1. CaPtSiGe2 (I4mm, #107), (110) in-plane biaxial strain of -1.2%: PET-OMat-S (machine-learned potential) average volume per atom 19.3 Å³ per atom
2. Cs2Fe4Se3S (Amm2, #38): HSE06 average volume per atom 20.4 Å³ per atom
3. Ba3Ti2S7 (I4/mmm), at 1 GPa: HISS average volume per atom 23.5 Å³ per atom
4. CdZnSe2 (R3m, #160), (0001) in-plane biaxial strain of +2%: Stillinger-Weber (force field) average volume per atom 25.7 Å³ per atom
5. HfZr2Ag (Cmmm): HSE06 average volume per atom 21.6 Å³ per atom
6. Hf2Pb (I4/mmm, #139): HSE06 average volume per atom 22.5 Å³ per atom
7. Pt2CoIn (P4/mmm, #123): MS1 average volume per atom 15.3 Å³ per atom
8. YAgSeS (P3m1), 3 + 3 superlattice: r2SCAN average volume per atom 24.8 Å³ per atom
9. LiNbIrIn (F-43m, #216): PET-MAD-S 1.6+D3(BJ) (machine-learned potential) average volume per atom 15.6 Å³ per atom
10. Ga2Te3 (I41md, #109), (001) in-plane biaxial strain of -0.75%: rev-vdW-DF2 average volume per atom 35.4 Å³ per atom
11. C2HgN2S2 (C2/m, #12), at p = 1 GPa: r2SCAN+D3(BJ) average volume per atom 18.4 Å³ per atom; vs experiment: C2HgN2S2 (C2/m) at ambient pressure: volume = 20.12 Å³/atom (diffraction)
12. AlB2-type CrB2, (11-20) in-plane biaxial strain of +1.5%: r2SCAN average volume per atom 8.0 Å³ per atom; vs experiment: unstrained CrB2 (P6/mmm): volume = 7.82 Å³/atom (diffraction)
13. GeSi5 (I-4m2, #119), at p = 3 GPa: r2SCAN average volume per atom 19.9 Å³ per atom
14. Ba2Zn2SnAs (P-6m2, #187): r2SCAN average volume per atom 29.4 Å³ per atom
15. NaLi2GaI4 (I4/mmm): LDA average volume per atom 28.5 Å³ per atom
16. Hf2GaN (P63/mmc, #194), uniaxial strain ε = +0.5% along [1-100]: GAM average volume per atom 15.6 Å³ per atom
17. Y2ZrCu3 (P-3m1): HSE06 average volume per atom 19.9 Å³ per atom
18. Mg4CuTl (I422, #97): r2SCAN average volume per atom 20.9 Å³ per atom
19. TiNiIrAl (F-43m), at 8 GPa: BEEF-vdW average volume per atom 13.3 Å³ per atom
20. Ca3SbBr3 (Pm-3m, #221): PBEsol average volume per atom 31.4 Å³ per atom
21. YBiO4 (C2/c, #15): PBEsol average volume per atom 13.0 Å³ per atom
22. MnFe2S4 (C2/m, #12): SevenNet-0 (machine-learned potential) average volume per atom 12.0 Å³ per atom
23. ScTiZr6Cu4 (I4mm, #107): r2SCAN average volume per atom 18.7 Å³ per atom
24. V2TiSiC4 (P3m1, #156), uniaxial strain ε = +2.25% along [0001]: PBEsol average volume per atom 11.4 Å³ per atom